Calculated properties

Formula	Symmetry	System	measured	Theory	Result
monoclinic PtSSe	P21/m	2D sheet, 3 layers	-	PBE	ionization energy 4.8 eV
sphalerite (ZnS)	-	-	shear modulus 31.2 GPa (β), Young's modulus 75 GPa (zincblende), C11 98.1 GPa (zinc blende), C12 65.3 GPa (single crystal, 300 K), C44 46.1 GPa (zincblende, 300 K), Poisson's ratio 0.32 (295 K, Voigt-Reuss-Hill average of measured elastic constants)	PBE	modulus of rigidity (Hill average) 31.87 GPa; Young's modulus E in the Hill approximation 82.75 GPa; elastic stiffness coefficient c11 94.01 GPa; elastic stiffness coefficient c12 55.60 GPa; elastic stiffness coefficient c44 44.74 GPa; Poisson's ratio from the Hill-averaged bulk and shear moduli 0.298
Zn2Cd2S3Se	Cm	-	-	PW91	reciprocal of the direction-averaged inverse hole effective mass 0.357 mₑ
trigonal Sn3ZrSe8	P-3m1	2D sheet, 2 layers	-	HSEsol	calculated VBM–CBM gap 0.9 eV